Formula	Symmetry	Case	Functional	Remark	Result	expt.
CsCdAs	C2/m	-	DFT-PBEsol	-	θD from the mean sound velocity 130.4 K	-
Cu2ZnSnSe4	I-42m	-	DFT-r2SCAN	-	lattice thermal conductivity (κxx + κyy + κzz)/3 at 300 K 7.219 W/(m·K); basal-plane (⊥ c) lattice thermal conductivity at T = 300 K 7.397 W/(m·K); lattice thermal conductivity in the c direction at 300 K 6.862 W/(m·K); average lattice thermal conductivity of the isotopically pure crystal at 300 K 7.302 W/(m·K)	thermal conductivity 3.2 W/(m K) (stannite, 298 K)
ZnAlPS	R3m	-	PET-MAD-S 1.6 (machine-learned potential)	without LO-TO splitting	highest-frequency Γ mode without LO–TO splitting 454 cm-1	-
AlGa5N3P3	Cm	-	rVV10	-	DOS within ~0.4 eV of EF 0.085 states/eV per atom; highest Gamma-point phonon wavenumber of the calculated cell 654.7 cm-1; ΔH_mix relative to Al2NP (R3m) and Ga2NP (R3m) 13.02 meV/atom	-
CaGeCl4	C2/m	-	HSE06+BSE	-	binding energy Eb of the lowest-energy direct exciton 0.791 eV; BSE refractive index at 589 nm 2.181	-
MgZn3S3Te	P3m1	-	GW (G0W0@HSE06)	-	calculated minimum vertical band gap 2.034 eV	-
Mo3S5Te	P3m1	-	rVV10	-	lowest q = 0 optical phonon frequency ν_opt (minus sign if imaginary) 19.29 cm-1	-
Cu2Al	Fm-3m	-	MACE-MPA-0 (machine-learned potential)	-	average volume per atom 15.4 Å^3/atom	-
PdSiTe	F-43m	-	PBEsol+DMFT	-	largest screened d-shell local moment in the paramagnetic phase 0.000 Bohr magnetons; highest instantaneous on-site magnetic moment of the d electrons 0.748 Bohr magnetons; QP mass enhancement 1.012	-
ordered InAs0.25P0.75	Pm-3m	-	DFT-HSE06	-	average volume per atom 21.2 Å^3/atom	-
CuNi2Co3	P4/mmm	-	DFT-PBEsol	without LO-TO splitting	highest-frequency Γ mode without LO–TO splitting 282 cm-1	-
Li4OBrI	I4mm	-	DD-r2SCANH	-	calculated VBM–CBM gap 6.69 eV	-
K2CdSiO4	I-4	-	MACE-MPA-0 (machine-learned potential)	doubtful: it relaxed to a cell whose proportions differ from the given one's by over 8%	heat of formation -2.14 eV/atom	-
corundum-type In2O3	-	biaxially strained by +0.75% in the (11-20) plane	DFT-PBEsol	-	average volume per atom 12.9 Å^3/atom	unstrained In2O3 (R-3c): volume 12.61 Å³/atom (diffraction)
fcc Pd	-	[111] axis strained uniaxially by +0.8%	optB88-vdW	-	average volume per atom 15.3 Å^3/atom	unstrained Pd (Fm-3m): volume 14.75 Å³/atom (diffraction)
ZnVGe	P4/nmm	-	DFT-r2SCAN	-	phonon-limited basal-plane resistivity at 300 K 30.11 micro-ohm cm; phonon contribution to the c-axis resistivity at 300 K 86.47 micro-ohm cm; dimensionless electron–phonon coupling λel-ph 0.496; electron mean free path at 300 K 3.837 nm	-
Al5P2As2Sb	R3m	-	DFT-HSE06	-	calculated minimum vertical band gap 1.499 eV; mh* (harmonic average over directions) 0.289 mₑ	-
SrGa3Si	I4mm	lattice fixed to that of SrAl3Si	MS-PBEl	-	calculated VBM–CBM gap 0.00 eV	-
TiTaNb2C2	P3m1	-	DFT-r2SCAN	-	DOS within ~0.2 eV of EF 0.609 states/eV per atom; orientationally averaged unscreened plasma frequency 3.390 eV; Drude plasma frequency for light polarized along c 3.409 eV; ρ × λ (directional average) 13.61 10⁻¹⁶ Ω m²; ρλ perpendicular to the c-axis 13.72 10⁻¹⁶ Ω m²; ρλ along the c-axis 13.40 10⁻¹⁶ Ω m²	-
Pb3Zn2S2Se3	R3m	-	DFT-r2SCAN	-	ρ 6.893 g/cm³; ⟨dNN⟩ 2.677 Å; a 4.039 Å; lattice parameter c 53.88 Å; average distance from the Zn site to its 6 nearest neighbors 2.806 Å	-
ZrRh2Li	P4/mmm	+1.2% [110]/[001] shear strain	DFT-PBEsol	-	lowest q = 0 optical phonon frequency ν_opt (minus sign if imaginary) 121.8 cm-1	-
LaScAl2	Fm-3m	-	DFT-PBEsol	-	lowest q = 0 optical phonon frequency ν_opt (minus sign if imaginary) 176.4 cm-1; dimensionless electron–phonon coupling λel-ph 0.243; electron mean free path at 300 K 8.458 nm	-
TlAlSSe	Pm	-	r2SCAN+D3(BJ)	-	average distance from the Tl site to its 4 nearest neighbors 2.677 Å	-
NbRh3Al2	P4/mmm	-	LAK	-	DOS within ~0.2 eV of EF 0.300 states/eV per atom	-